Compound, Symmetry, Case, Theory, Remark, Result, observed
Cl6K3Sc, #225, -, AM05, -, volume 32.2 Å³ per atom, -
LaLuO7Si2, #5, -, GGA-PBEsol, -, volume 13.4 Å³ per atom, -
AlPtTa6, #200, -, PET-OMat-S (machine-learned potential), -, formation energy -0.31 eV per atom, -
Mg2Pt, #180, biaxially strained by -1% in the (10-10) plane, r²SCAN, -, lattice constant c 13.03 Å; density 7.311 g/cm³; mean distance to the nearest neighbour 2.703 Å; shortest distance from Mg to its first shell of neighbours 2.664 Å; longest distance from Mg to its first shell of neighbours 3.554 Å; strain normal to the (10-10) plane 0.735 %, -
YScAl2O6, I-42m, -, GGA-PBEsol, -, density 4.885 g/cm³; mean distance to the nearest neighbour 1.935 Å; lattice constant a 5.142 Å; lattice constant c 7.297 Å; mean distance from the Y site to its 20 nearest neighbours 2.820 Å, -
trigonal tellurium, #154, -, revPBE, -, volume 36.6 Å³ per atom, volume = 33.99 Å³/atom (diffraction)
ordered In0.5Ga0.5Se, #23, biaxially strained by -0.75% in the (001) plane, PET-OMAD-S (machine-learned potential), -, "energy relative to the unstrained cell 0.601 meV/atom; mean in-plane stress, positive in tension -0.532 GPa", -
CSi3, #156, biaxially strained by +0.5% in the (0001) plane, GFN1-xTB (tight binding), -, volume 16.4 Å³ per atom, -
ordered PbS0.5Se0.5, #123, -, DFT-LDA, -, volume 25.8 Å³ per atom, -
CMoNTa, #174, -, PET-OMat-S (machine-learned potential), -, volume 11.4 Å³ per atom, -
CsKO, #216, -, DFT-LDA, without LO-TO splitting, highest zone-center phonon frequency 193 cm⁻¹, -
Ag3Sb, #221, under 5 GPa, DFT-LDA, -, volume 17.3 Å³ per atom, Ag3Sb (Pmm2) at ambient pressure: volume = 18.69 Å³/atom (diffraction)
ordered Sc0.875In0.125N, #166, -, GGA-PBE, -, formation energy -1.62 eV per atom, -
silicon dioxide, #180, biaxially strained by -3% in the (11-20) plane, PET-OMAD-S (machine-learned potential), -, "energy relative to the unstrained cell 15.10 meV/atom; mean in-plane stress, positive in tension -5.750 GPa", -
KMgCrF6, Imma, -, PBE+U, -, net magnetic moment 0.33 μB per atom, -
HgPb2STe2, #156, -, r²SCAN, -, formation energy -0.29 eV per atom, -